DFT results

1. Y2Se3 [R-3c]: DFT-HSE06 theoretical smallest direct gap 3.127 eV, hole mass (harmonic mean over directions) 0.454 m_e, shear modulus (Hill average) 23.37 GPa, Young's modulus (Hill average) 62.43 GPa, elastic constant C11 93.50 GPa, elastic constant C12 53.24 GPa
2. monoclinic LaLuSi<sub>2</sub>O<sub>7</sub> [C2, #5]: DFT-HSE06 theoretical smallest direct gap 6.444 eV
3. Rb2Ag2TiSe4 [C222]: rMS-RPBEl theoretical smallest direct gap 1.902 eV
4. stannite Ag<sub>2</sub>CdSnS<sub>4</sub>, in the Ag<sub>2</sub>ZnSnS<sub>4</sub> lattice: sX-LDA theoretical smallest direct gap 1.201 eV
5. Ba2PtH4 [I4/mmm], on the lattice of Sr2PtH4: DFT-HSE06 theoretical smallest direct gap 2.614 eV
6. monoclinic CdPSeS<sub>2</sub> [C2/m, #12]: rVV10 theoretical smallest direct gap 1.673 eV
7. BaCu2GeS4 [P3121]: revPBE0 theoretical smallest direct gap 3.223 eV [measured: band gap 2.47 eV (powder)]
8. tetragonal RbNaS [P4/nmm, #129], in the CsNaS lattice: DFT-HSE06 theoretical smallest direct gap 3.067 eV
9. tetragonal MgAs<sub>2</sub> [I4<sub>1</sub>22, #98]: TASK theoretical smallest direct gap 1.777 eV
10. monoclinic ZnSiPSb [Cc, #9], -0.75% (001) biaxial strain: r2SCAN+D3(BJ)-ATM theoretical smallest direct gap 1.184 eV
11. Si2N2O [Cmc21], -1.5% biaxial strain in the (010) plane: EV93 theoretical smallest direct gap 5.920 eV
12. trigonal BaLuO<sub>6</sub>Br [P312, #149], at 6 gigapascals: HSE03 theoretical smallest direct gap 2.794 eV
13. monoclinic Cs<sub>2</sub>TlInBr<sub>4</sub> [P2/m, #10]: GW (G₀W₀@r2SCAN) theoretical smallest direct gap 4.597 eV
14. roquesite (copper indium sulfide): DFT-HSE06 theoretical smallest direct gap 1.250 eV [measured: band gap 1.5 eV (optical absorption and thermoreflectance)]
15. tetragonal Tl<sub>2</sub>CdZnF<sub>6</sub> [P4/mmm, #123]: PBEsol+U theoretical smallest direct gap 3.681 eV
16. monoclinic diindium pentatelluride [C2/m, #12]: MS0 theoretical smallest direct gap 1.188 eV
17. rhombohedral BaB<sub>2</sub>SnO<sub>6</sub> [R-3, #148], -1% (0001) biaxial strain: DFT-HSE06 theoretical smallest direct gap 6.093 eV
18. trigonal Ge<sub>2</sub>BO<sub>3</sub>Br [P321, #150]: DFT-r2SCAN theoretical smallest direct gap 3.553 eV
19. triclinic Al<sub>2</sub>Ge<sub>4</sub>O<sub>11</sub> [P-1, #2], in the Al<sub>2</sub>Si<sub>4</sub>O<sub>11</sub> lattice: LDA+U theoretical smallest direct gap 1.764 eV
20. hexagonal zirconium disulfide [P6<sub>3</sub>mc, #186], -1.5% (0001) biaxial strain: r2SCAN+D3(BJ) theoretical smallest direct gap 1.953 eV
21. monoclinic CaSnC<sub>4</sub>N<sub>4</sub>S<sub>4</sub> [C2, #5], in the CaPbC<sub>4</sub>N<sub>4</sub>S<sub>4</sub> lattice: DSH theoretical smallest direct gap 4.624 eV
22. full-Heusler Sr<sub>2</sub>AuBi: PBE0 theoretical smallest direct gap 1.149 eV
23. Rb3NaI4 [Cmmm]: DFT-HSE06 theoretical smallest direct gap 4.621 eV
24. monoclinic Ge<sub>2</sub>SSe<sub>3</sub> [Cm, #8], -3.6% biaxial (001) strain at constant perpendicular cell length: r2SCANh theoretical smallest direct gap 1.953 eV
25. tetragonal zinc tungstate [I4<sub>1</sub>/a, #88]: DD-RSH-CAM theoretical smallest direct gap 4.830 eV
26. rhombohedral CdHg<sub>2</sub>Zn<sub>2</sub>S<sub>5</sub> [R3m, #160]: r2SCAN+D3(BJ) theoretical smallest direct gap 0.891 eV
27. cubic Fr<sub>4</sub>ClBr<sub>3</sub> [Pm-3m, #221]: DFT-r2SCAN theoretical smallest direct gap 4.469 eV
28. tetragonal Na<sub>2</sub>GeMoN<sub>4</sub> [I-4, #82]: DFT-HSE06 theoretical smallest direct gap 3.177 eV
29. hexagonal CsLaS<sub>2</sub> [P6<sub>3</sub>/mmc, #194], in the CsTbS<sub>2</sub> lattice: DFT-HSE06 theoretical smallest direct gap 3.159 eV
30. orthorhombic barium titanate [C222<sub>1</sub>, #20]: DFT-r2SCAN theoretical smallest direct gap 2.510 eV [measured: BaTiO3 (tetragonal, P4mm): smallest direct gap 3.05 eV (single crystal, 298 K, from k^2 extrapolation, optical absorption edge)]
31. HfSn3SSe7 [P3m1], -1.2% biaxial strain in the (0001) plane: DFT (LDA) theoretical smallest direct gap 0.730 eV
32. calcite calcium carbonate [R-3c, #167], at 7.5 gigapascals: DFT-r2SCAN theoretical smallest direct gap 5.882 eV